crystal; space group; system; functional; remark; result; experimental value
GeO2; I41/amd; -; PBE+D3; -; cell volume per atom 10.9 Å3/atom; GeO2 (P42/mnm): volume = 9.26 Å³/atom (diffraction)
trigonal Se; P3221; -; PBE+D3(BJ); -; "length of lattice vector a 4.061 Å; cell length c 5.131 Å"; a = 4.364 Å (300 K)
GaAlSb2; P3m1; neutral Ga-on-Sb antisite (site 6 of 6), 36-atom cell, from the pure elements; PET-OMat-S+D3(BJ) (machine-learned potential); -; formation energy 1.08 eV; -
Heusler MnRh2Ge (110) surface; Fm-3m; film thickness 4.3 Å; DFT-r2SCAN; -; "average DOS within approximately ±0.2 eV of the Fermi level 0.530 states/eV per atom; spin polarisation of the electronic states near the Fermi level -2.05 %; maximum atom-resolved spin moment 4.110 μ_B"; -
LuNiP (110) surface; F-43m; film thickness 4.1 Å; DFT-PBEsol; -; "average distance from each atom to its closest neighbor 2.374 Å; separation of the film's two opposite outermost atomic planes 2.470 Å; minimum atomic pair distance r_min 2.346 Å"; -
CsCNS; Pnma; substitutional aluminum impurity at the carbon site (Al_C), 1 out of 8; DFT-r2SCAN; -; "average nearest-neighbor distance at the doped site 1.791 Å; ΔV_atom/V_atom 2.630 %"; -
GeSb2S2Te2; R3m; -; r²SCAN+rVV10; -; calculated electronic band gap 0.86 eV; -
Ti4CN3; C2/m; -; PET-OMat-S (machine-learned potential); without LO-TO splitting; highest-frequency Γ mode without LO–TO splitting 671 1/cm; -
ordered Hf0.5Ti0.5Si (100) surface; Pmn2_1; film thickness 7.4 Å; DFT-r2SCAN; -; work function φ 3.75 eV; -
α-bismuth (0001) surface; -; film thickness 7.8 Å; WC; doubtful: it includes the strain energy of another functional's geometry; E_surf 0.31 J m-2; Bi (phase not stated): mean surface energy = 0.501 J/m² (509 to 518 K)
TiN; I4/mmm; Mo substituting for Ti, under +2.25% of biaxial strain in the (001) plane, 1 in 16; DFT-PBE; -; "length of lattice vector a 3.071 Å; cell length c 4.219 Å; average distance from the dopant site to its 6 nearest neighbors 2.192 Å; ΔV_atom/V_atom 0.192 %"; -
tetragonal WSi2; I4/mmm; (110) surface, 6.8 Å film; DFT-PBE; doubtful: it includes the strain energy of another functional's geometry; E_surf 2.25 J m-2; -
W2Se3Te; P3m1; -; HSE06@PBE; -; "calculated widest gap in the density of states around EF 1.295 eV; calculated energy gap between occupied and unoccupied states 1.295 eV"; -
ordered Sn0.5Ge0.5S2; I4_1/a; nanosheet, 2-layer stack; DFT (LDA); -; electron effective mass 0.24 m0; -
IrPtSi2 (100) surface; Pmn2_1; film thickness 5.3 Å; DFT-PBEsol; -; average DOS within approximately ±0.4 eV of the Fermi level 0.431 states/eV per atom; -
manganese phosphorus trisulfide; C2/m; nanosheet, 2-layer stack; r²SCAN+rVV10; not the ground state; cleaving energy 0.27 J m-2; -